{"formula": "CaGe6Mn4", "sg": "#121", "xc": "DFT (r2SCAN)", "mean atoms-in-molecules (AIM) basin volume for Ca [Å3]": 13.8, "mean atoms-in-molecules (AIM) basin volume for Mn [Å3]": 12.6, "mean atoms-in-molecules (AIM) basin volume for Ge [Å3]": 21.4}
{"formula": "Mn2TaTi", "sg": "#123", "xc": "DFT (r2SCAN)", "plasma frequency ωp [eV]": 5.45, "Fermi velocity vF (rms) [×10⁵ m/s]": 5.45, "product of resistivity and mean free path [×10⁻¹⁶ Ω m²]": 10.0, "min. plasma freq. [eV]": 5.41, "highest plasma frequency ωp in any direction [eV]": 5.52, "ρλ product along the best axis [×10⁻¹⁶ Ω m²]": 9.86}
{"formula": "pyroxene Ge2MnO6Sr", "xc": "r2SCAN+U", "B/G": 2.09, "speed of sound (longitudinal) [km/s]": 5.85, "vt [km/s]": 3.16, "mean acoustic wave velocity [km/s]": 3.53, "Debye temperature TD [K]": 446, "minimum lattice thermal conductivity [W m⁻¹ K⁻¹]": 1.2}
{"formula": "B14Ca7Rh20", "sg": "#69", "xc": "DFT (r2SCAN)", "elastic shear modulus [GPa]": 104, "Young's modulus [GPa]": 265, "lateral contraction ratio ν": 0.27, "crystal density [g cm⁻³]": 7.66, "bulk modulus [GPa]": 195, "A^U": 0.10}
{"formula": "MgH2Cl2", "sg": "C2/m", "xc": "r2SCAN+rVV10", "hole effective mass at 16° from the normal to the bc plane [m0]": 3.8, "hole effective mass along b [m0]": 3.8, "effective mass of holes at 16° to the c-axis [m0]": 4.7}
{"formula": "Ag2BiGa2", "sg": "#127", "xc": "DFT (r2SCAN)", "Vzz at the Ag nucleus [×10²¹ V/m²]": -1.47, "EFG asymmetry parameter η at the Ag site": 0.78, "Vzz at the Ga nucleus [×10²¹ V/m²]": 5.00, "EFG asymmetry parameter η at the Ga site": 0.98, "magnitude of the Ga quadrupole coupling constant [MHz]": 20.7, "maximum gallium nuclear quadrupole resonance (NQR) frequency [MHz]": 11.9}
{"formula": "chalcopyrite AgAlS2", "measured": "band gap 3.13 eV (single crystal, room-temperature gap)", "xc": "hybrid DFT (HSE06)", "computed smallest direct gap [eV]": 3.16, "computed band gap with SOC [eV]": 3.15}
{"formula": "CsRb2Se4V", "sg": "#121", "xc": "r2SCAN+rVV10", "mean atoms-in-molecules (AIM) charge on Cs [e]": 0.78, "mean atoms-in-molecules (AIM) charge on Rb [e]": 0.81, "mean atoms-in-molecules (AIM) charge on V [e]": 1.47, "mean atoms-in-molecules (AIM) charge on Se [e]": -0.97}
{"formula": "LuSiTi", "sg": "#129", "xc": "DFT (r2SCAN)", "DOS(EF) [per eV per atom]": 0.44}
{"formula": "Al3La9O2", "sg": "#164", "xc": "DFT (r2SCAN)", "V/N [Å³/atom]": 27.6}
{"formula": "AgI2Tl", "sg": "#140", "xc": "r2SCAN+rVV10", "E(VB) − E(VB−1) [eV]": 0.31}
{"formula": "OPb", "sg": "#42", "xc": "r2SCAN+rVV10", "mean atoms-in-molecules (AIM) charge on Pb [e]": 1.24, "mean atoms-in-molecules (AIM) charge on O [e]": -1.24}
{"formula": "Cl8CoLi3Na3", "sg": "#166", "xc": "r2SCAN+U", "E_hull [meV per atom]": 9, "crystal density [g cm⁻³]": 2.36}
{"formula": "BiPtSr", "sg": "#187", "xc": "r2SCAN+rVV10", "imaginary dielectric function ε2 (interband only) at 0.5 eV": 2.7, "imaginary dielectric function ε2 (interband only) at 0.75 eV": 2.3, "imaginary dielectric function ε2 (interband only) at 1 eV": 6.4, "imaginary dielectric function ε2 (interband only) at 1.25 eV": 18, "imaginary dielectric function ε2 (interband only) at 1.5 eV": 20, "imaginary dielectric function ε2 (interband only) at 2 eV": 7.3}
{"formula": "Li2S3U", "sg": "#12", "xc": "DFT (r2SCAN)", "U-6d N(EF) per eV per U atom": 0.065, "U-5f N(EF) per eV per U atom": 0.80, "S-3p N(EF) per eV per S atom": 0.033}
{"formula": "AuC2Nb4S", "sg": "#187", "xc": "DFT (r2SCAN)", "reflectivity (450 nm) [%]": 49, "reflectivity (550 nm) [%]": 52, "reflectivity (633 nm) [%]": 57, "reflectivity (650 nm) [%]": 59}